DFT results

## SnClF3 (Cmcm, no. 63), under 3 GPa pressure
PBEsol+D3(BJ) results
hole effective mass (harmonic mean over directions): 3.086 mₑ

## iron monoaluminide (R-3m, no. 166)
WC results
remark: not the ground state; doubtful: it includes the strain energy of another functional's geometry
ΔE relative to Pnma: 118.7 meV per atom

## BaMnOsO6 (P312, no. 149), uud state
HSE results
net spin moment: 0.11 μ_B/atom

## TaMnIr2 (Pmmm, no. 47)
r²SCAN results
remark: not the ground state
DOS near EF (about ±0.4 eV): 0.589 states/eV per atom
near-EF spin polarization: 0.46 %
maximum spin magnetic moment on a single atom: 3.162 Bohr magnetons

## H2Mn2O3 (P-3m1)
LDA results
remark: not the ground state
enthalpy of formation: -1.29 eV atom⁻¹

## LiCu7O4 (C2/m, no. 12)
GGA-PBEsol results
V/N: 12.4 Å^3/atom

## Ge2H6O2S (Cmcm, no. 63), under uniaxial strain of -2.25% in the [010] direction, other dimensions fixed
PBEsol+D3(BJ) results
calculated band-gap energy: 2.99 eV

## VSn4S10 (P-3m1, no. 164)
rev-vdW-DF2 results
V/N: 21.9 Å^3/atom

## TaWIr6 (P-6m2), +2% biaxial strain in the (0001) plane
HSE results
calculated band-gap energy: 0.00 eV

## PbAg2GeS3Se (P2_1, no. 4)
optB88-vdW results
remark: doubtful: it includes the strain energy of another functional's geometry
enthalpy of formation: -0.38 eV atom⁻¹

## hexagonal sodium carbonate
evGW@r²SCAN results
calculated band-gap energy: 7.25 eV

## Ti2CrN (R3m, no. 160)
GGA-PBEsol results
net spin moment: 0.53 μ_B/atom

## RhNi2Cu2Al5 (P4mm, no. 99), under biaxial strain of -1% in the (001) plane
HSE12s results
DOS near EF (about ±0.2 eV): 0.227 states/eV per atom

## Ni2CuAl3 (P3m1, no. 156)
EAM (force field) results
remark: doubtful: it relaxed to a cell whose proportions differ from the given one's by over 8%
second-order elastic constant C44: 28.70 GPa
polycrystalline Poisson's ratio ν (Hill average): 0.329
polycrystalline longitudinal sound velocity: 4.711 km/s
vt (polycrystal): 2.379 km/s
θD^el: 329.3 K

## Ti8CoPd3 (P4/mmm), +1% biaxial strain in the (110) plane
GGA-PBEsol results
(110) out-of-plane strain: -0.926 %

## Sr2LuSbO6 (C2/m)
TASK results
calculated lowest direct bandgap: 5.689 eV

## RbSbSeTe (R3m, no. 160), with the lattice vectors of KSbSeTe
GGA-PBEsol results
remark: doubtful
hole effective mass (harmonic mean over directions): 0.563 mₑ

## Fe4Co2PtNi3 (Amm2, no. 38), under 3 GPa pressure
r²SCAN results
a-axis length: 3.473 Å
b-axis lattice constant: 3.665 Å
c: 18.09 Å
crystallographic density Dx: 10.27 g/cm^3
mean NN distance: 2.480 Å
shortest Ni–neighbor distance in the first coordination shell: 2.449 Å

## BaCr2O5 (Pmmn, no. 59), under uniaxial strain of +4.5% in the [001] direction, other dimensions fixed
LDA results
net spin moment: 0.00 μ_B/atom

## TaW2Cu (Fm-3m)
OFR2 results
remark: doubtful
DOS near EF (about ±0.2 eV): 0.804 states/eV per atom

## PbGe2Si5 (Pmm2, no. 25)
r²SCAN+rVV10 results
enthalpy of formation: 0.18 eV atom⁻¹

## Fr2Bi3 (Fmmm, no. 69)
GGA-PBEsol results
V/N: 45.4 Å^3/atom

## Ba2IrRhTa2F2 (P-4m2, no. 115)
PBEsol+DMFT results
calculated band-gap energy: 0.00 eV

## C12H36Cl12O6S6Tc3 (P-1, no. 2), under 3 GPa pressure
rVV10 results
maximum spin magnetic moment on a single atom: 2.109 Bohr magnetons

## cubic MgTi2O4, +1.2% uniaxial deformation along [111]
PET-OMAD-S (machine-learned potential) results
V/N: 10.7 Å^3/atom

## In5GaTe8 (I-4, no. 82), under 1 GPa pressure
GGA-PBEsol results
V/N: 30.1 Å^3/atom

## carbon tetrabromide (C2/c, no. 15), under 8 GPa pressure
HSE06+BSE results
binding energy of the lowest zero-momentum exciton: 0.775 eV
n_BSE(589 nm): 2.332
observed: CBr4 (monoclinic, C2/c) at ambient pressure: refractive index = 1.726 (at 589 nm, greatest principal value)

## Pd2Pt6In (Imm2, no. 44), under biaxial strain of +0.75% in the (100) plane
r²SCAN+SOC results
DOS near EF (about ±0.2 eV): 0.963 states/eV per atom

## Nb2MoTe6 (C2/m)
MACE-MPA-0 (machine-learned potential) results
remark: doubtful: it includes the strain energy of another functional's geometry
enthalpy of formation: -0.41 eV atom⁻¹

## N-niobium pentoxide (C2/m, no. 12), under biaxial strain of -2.4% in the (001) plane
r²SCAN+rVV10 results
remark: doubtful: the cell isn't fully relaxed
V/N: 13.5 Å^3/atom
observed: unstrained Nb2O5 (C2/c): volume = 11.91 Å³/atom (diffraction)

## high-pressure cubic palladium(II) fluoride
optB88-vdW+SOC results
DOS near EF (about ±0.4 eV): 0.758 states/eV per atom

## NbPd2 (Immm, no. 71), +1% uniaxial deformation along [100]
r²SCAN results
longest Pd bond length in the first coordination shell: 2.860 Å
average transverse strain: -0.322 %